With PBEsol, we obtain for ordered Cd₀.₅Zn₀.₅Se₀.₅Te₀.₅(11-20) (R3m) (6.5 Å film) an EA of 3.89 eV.
Calculations on PdPtS₂(110) (Pmm2) (6.0 Å film) with PBEsol yield a mean distance to the closest neighbouring atom of 2.250 Å, a z_max − z_min of the slab's atomic positions of 4.443 Å and a minimum atomic pair distance r_min of 2.225 Å.
Calculations on Sc₃MgC (Pm-3m) with SevenNet-l3i5 (machine-learned potential) yield a Voigt–Reuss–Hill shear modulus of 42.79 GPa, a VRH-averaged elastic modulus E of 110.6 GPa, a stiffness matrix element C11 of 166.5 GPa, a stiffness matrix element C12 of 50.11 GPa and a stiffness matrix element C44 of 34.77 GPa.
Calculations on ordered In₀.₅Ga₀.₅P₀.₅As₀.₅ (Pmm2) with r2SCAN yield a volume per atom of 24.1 Å³/atom.
With PBEsol, we obtain for FeCo₂Ni₄(11-20) (R-3m) (3.7 Å film) a mean distance to the closest neighbouring atom of 2.319 Å, a z_max − z_min of the slab's atomic positions of 2.345 Å and a minimum atomic pair distance r_min of 2.220 Å.
Calculations on alarsite (aluminum arsenate) with r2SCAN yield a CBM effective mass of 0.52 m_e.
Calculations on rutile germanium dioxide(100) (4.4 Å film) with PBE yield an EA of 6.19 eV.
Experiment gives TiSi (Pnma) a = 6.55, b = 3.64, c = 4.99 Å (published cell of synthetic TiSi, on the paper's own axes) and a density of 4.21 g/cm³ (X-ray). Calculations on FeB-type titanium monosilicide (Pnma) with PBE yield a unit-cell parameter a of 6.532 Å, a unit-cell parameter b of 3.647 Å, a unit cell dimension c of 5.007 Å, a crystallographic density D_x of 4.229 g cm⁻³, a mean distance to the closest neighbouring atom of 2.487 Å and a minimum atomic pair distance r_min of 2.406 Å.
Calculations on a substitutional phosphorus impurity at the oxygen site (site 1 of 2) in ordered In₁.₅Ga₀.₅O₃ (R3) (8.33% P) with PBE yield a net spin magnetisation per cell of 1 μB and a maximum site-projected spin moment of 0.441 μB.
Calculations on a substitutional cadmium impurity at the copper site in SnCuO₂ (P4mm) (1 in 8) with PBE+rVV10L (remark: doubtful: it includes the strain energy of another functional's geometry) yield a ΔE_sub of -1.05 eV.
Calculations on a substitutional tellurium impurity at the bromine site in WSBr (F-43m) (25% Te) with PBE yield a unit-cell parameter a of 10.15 Å, a ⟨d⟩ from the doped site to its 3 NNs of 2.821 Å and a change in cell volume per atom of 2.562 %.
With LDA (VWN), we obtain for substitutional lead in fcc copper (1 in 27) a DOS within ~0.4 eV of E_F of 0.307 states/eV per atom.
With SCAN, we obtain for an ultrathin sheet of TiSn₃S₇Se a calculated maximum bandgap in the neighbourhood of the Fermi energy of 0.810 eV and a calculated energy gap between occupied and unoccupied states of 0.810 eV.
With LDA, we obtain for TaWMo₂(010) (Cmm2) (6.8 Å film) a vacuum work function of 4.59 eV.
With rSCAN, we obtain for TaMo₂N₃ (R32) a formation energy of -0.77 eV/atom.
With PBEsol, we obtain for ordered ZnS₀.₆Se₀.₄(100) (C2) (8.6 Å film) a surface formation energy of 0.89 J/m2.
Calculations on ordered AgInSe₀.₅S₁.₅ (C2) with PBE yield a formation energy of -0.43 eV/atom.
With PBEsol, we obtain for SnSi7 (P-43m) a calculated energy gap between occupied and unoccupied states of 0.093 eV.
Calculations on the (010) surface of Li2GaAlO4 (C2/m) (4.3 Å film) with HSE06@PBE yield an E_vac − E_VBM of 6.64 eV.
With r2SCAN, we obtain for MgGeFe₄O₈ (F-43m) a DOS within ~0.4 eV of E_F of 0.392 states/eV per atom, an electron spin polarization in an energy window around E_F of -99.93 % and a maximum site-projected spin moment of 3.912 μB.
As measured, the (110) surface of GaAs (F-43m) has an electron affinity of 4.05 eV (single crystal, (110) face, cleaved surface). With PBEsol, we obtain for the (110) surface of zinc-blende GaAs (F-43m) (4.1 Å film) an EA of 3.62 eV.
Calculations on BaCaZnN₂ (Cmcm) with r2SCAN yield a volume per atom of 19.5 Å³/atom.
Experiment gives HgS (F-43m) an optical gap of 0.54 eV (film, absorption edge from transmission and reflection). With HSE06, we obtain for the (110) surface of beta-HgS (F-43m) (10.4 Å film) a calculated direct band gap of 1.370 eV.
With PBEsol, we obtain for BAlAsSb (Cm) a formation energy of 0.20 eV/atom.